{"compound": "Mg4ZnCd3Hg4", "space_group": "P-43m", "method": "r²SCAN", "volume per atom [Å³ per atom]": 23.5}
{"compound": "BaZnO2", "space_group": "P3121", "method": "r2SCAN+D3(BJ)", "volume per atom [Å³ per atom]": 16.6, "measured": "volume 17.00 Å³/atom (diffraction)"}
{"compound": "Zr2Ni2Sn", "space_group": "Cmmm", "system": "biaxially strained by +1.5% in the (010) plane", "method": "SevenNet-l3i5 (machine-learned potential)", "energy relative to the unstrained structure [meV per atom]": 3.471, "mean in-plane stress σ_∥ (positive = tensile) [GPa]": 2.081}
{"compound": "RuNiCuAl2", "space_group": "I4mm", "method": "AM05", "electronic DOS in a window of about ±0.2 eV centered on the Fermi energy [states/eV per atom]": 0.441}
{"compound": "CdCu2SnTe3Se", "space_group": "Cm", "method": "r²SCAN", "volume per atom [Å³ per atom]": 28.8}
{"compound": "AgCd2InS4", "space_group": "I-42m", "method": "r²SCAN", "conduction-band effective mass [m_e]": 0.14}
{"compound": "Sr4Li3AgAs4", "space_group": "Imm2", "method": "GGA-PBEsol", "remark": "doubtful", "static dielectric constant": 24.7}
{"compound": "AuLiF6", "space_group": "R-3", "method": "r²SCAN", "remark": "without LO-TO splitting", "ω_max(Γ) [cm-1]": 627}
{"compound": "Ba3CaS4", "space_group": "Cmmm", "method": "PET-OMAD-S (machine-learned potential)", "volume per atom [Å³ per atom]": 29.6}
{"compound": "TiHf2Nb3C3", "space_group": "R3", "method": "LDA", "electronic DOS in a window of about ±0.2 eV centered on the Fermi energy [states/eV per atom]": 1.002}
{"compound": "C5N4", "space_group": "R3c", "system": "under 2 GPa", "method": "LC-ωPBE", "theoretical bandgap energy [eV]": 13.20}
{"compound": "Ba4CuAuO4Cl2", "space_group": "C2/m", "method": "GGA-PBEsol", "remark": "doubtful", "directional harmonic mean hole mass ⟨1/m_h*⟩⁻¹ [m_e]": 8.032}